Computed values

* indium monophosphide (InP) (P4_2/mnm, tetragonal): r2SCAN+rVV10 computed band gap Eg 1.20 eV [measured: InP (F-43m): band gap = 1.34 eV (298 K)]
* CsNdS2 (R-3m, rhombohedral): HSE06 (remark: 4f levels left out) computed band gap Eg 3.00 eV
* Ba2LuBO2N2 (C2/m, monoclinic): HSEsol computed band gap Eg 4.02 eV
* Cd2As2Te (P222_1, orthorhombic): HSE06 computed band gap Eg 1.39 eV
* ZrBe2C2 (P-3m1, trigonal): HSE06 computed band gap Eg 0.00 eV
* In6WO12 (R-3, rhombohedral): HSE06 computed band gap Eg 3.70 eV
* Ge7As (P-3m1, trigonal): HSE06 with spin-orbit coupling computed band gap Eg 0.10 eV
* Be2Ta3N4 (P63/mmc): r2SCAN computed band gap Eg 0.00 eV
* Cs2Y10Ta2O21 (P2_1/m, monoclinic): r2SCAN+rVV10 computed band gap Eg 3.36 eV
* Co2GaBi (P4/nmm, tetragonal), treated as non-magnetic: r2SCAN computed band gap Eg 0.00 eV
* Mg2Zn7InSbTeO16 (C2221): HSE06 computed band gap Eg 3.27 eV
* Ba3GeO (Pnma): HSE06 computed band gap Eg 0.59 eV [measured: band gap = 0.58 eV (orthorhombic inverse perovskite, ceramic, 300 K, diffuse reflectance)]
* BiRhHf14Ti8O48 (Cmm2, orthorhombic): r2SCANh computed band gap Eg 2.06 eV
* Si3O6S (P1, triclinic): r2SCAN computed band gap Eg 2.60 eV
* ZrCuGa (F-43m, cubic): HSE06 computed band gap Eg 0.00 eV
* CuInZrSe2S (Pnma, orthorhombic): r2SCAN+rVV10 computed band gap Eg 0.41 eV
* Cs2Ba2TiNb2O10 (Cmcm, orthorhombic): r2SCAN computed band gap Eg 2.45 eV
* Na2La14Ge7Te8 (R-3m, rhombohedral): r2SCAN computed band gap Eg 0.00 eV
* GdMg3(BF4)8 (P-1): HSE06 computed band gap Eg 2.16 eV
* Rh2Mo3O12 (Pbcn, orthorhombic): HSE06 computed band gap Eg 3.01 eV
* strontium thorate (SrThO3) (R3c, rhombohedral): HSE06 computed band gap Eg 5.16 eV
* Li4Mg24Zn8Hf3O40 (P1): HSE06 computed band gap Eg 5.10 eV
* ordered Sr0.5Ca0.5TiO3 (Pmn2_1, orthorhombic): HSE06 computed band gap Eg 3.82 eV
* SrGe4O9 (P321): HSE06 computed band gap Eg 5.21 eV